crystal	space group	theory	result	expt.
HoIr	Pm-3m	HSE	unit cell dimension a 3.385 Å	a = 3.383 Å (CsCl type)
L10 platinum manganese	-	rVV10	unit cell dimension a 2.828 Å; unit-cell parameter c 3.735 Å	a = 2.827, c = 3.669 Å (diffraction)
Li2ZnGe	No. 216	r²SCAN	unit cell dimension a 6.099 Å	a = 6.123 Å (cubic, single crystal, 298 K, single-crystal X-ray diffraction)
brucite magnesium dihydroxide	-	AM05	unit cell dimension a 3.165 Å; unit-cell parameter c 4.679 Å	a = 3.13, c = 4.74 Å (brucite)
tetragonal dimanganese boride	-	SCAN	unit cell dimension a 5.093 Å; unit-cell parameter c 4.239 Å	a = 5.149, c = 4.209 Å (tetragonal)
Tm2CdS4	No. 227	AM05	unit cell dimension a 11.044 Å	a = 11.085 Å (spinel)
ThOSe	P4/nmm	GGA-PBE	unit cell dimension a 4.038 Å; unit-cell parameter c 7.104 Å	a = 4.038, c = 7.03 Å (PbFCl type)
Cs2HgSe2	No. 55	LDA	unit cell dimension a 8.031 Å; b lattice parameter 9.979 Å; unit-cell parameter c 4.628 Å	a = 8.185, b = 10.33, c = 4.711 Å (100 K, diffraction, on the paper's own axes)
Ni31Si12	No. 150	OFR2	unit cell dimension a 6.593 Å; unit-cell parameter c 12.139 Å	a = 6.671 Å (trigonal P321, diffraction)
BaLa2In2S7	Pbam	SCAN	unit cell dimension a 11.658 Å; b lattice parameter 12.486 Å; unit-cell parameter c 4.082 Å	-
Cu3SbSe3	No. 62	RPBE	unit cell dimension a 8.181 Å; b lattice parameter 10.722 Å; unit-cell parameter c 7.132 Å	a = 7.981, b = 10.604, c = 6.834 Å (powder, X-ray diffraction, on the paper's own axes)
Hf2Au	No. 139	GGA-PBEsol	unit cell dimension a 3.209 Å; unit-cell parameter c 11.556 Å	a = 3.231, c = 11.606 Å (C11b)
thenardite-type silver(I) sulfate	-	HSE	unit cell dimension a 5.828 Å; b lattice parameter 10.894 Å; unit-cell parameter c 12.517 Å	a = 5.796, b = 10.224, c = 12.667 Å (diffraction, on the paper's own axes)
tetragonal erbium orthophosphate	-	vdW-DF2	unit cell dimension a 6.965 Å; unit-cell parameter c 6.131 Å	a = 6.863, c = 6.007 Å (zircon)
Mn3Sn	No. 194	BEEF-vdW	unit cell dimension a 5.598 Å; unit-cell parameter c 4.512 Å	a = 5.66, c = 4.52 Å (Ni3Sn (D0_19) type, single-phase alloy near 21.4 at.% Sn, X-ray diffraction)
cubic Y2O3	Ia-3	rVV10	unit cell dimension a 10.694 Å	a = 10.603 Å (cubic)